Calculated properties

cubic Pb2MgTeO6 was studied in r2SCAN (remark: without LO-TO splitting), where its top zone-centre optical mode equals 770 cm^-1. In the lab, it shows a highest zone-centre phonon of 761 cm⁻¹ (powder, Raman). VTaO5 (space group Pm, no. 6) (P = 9 GPa) was studied in r2SCAN0, where its calculated band gap Eg equals 3.31 eV.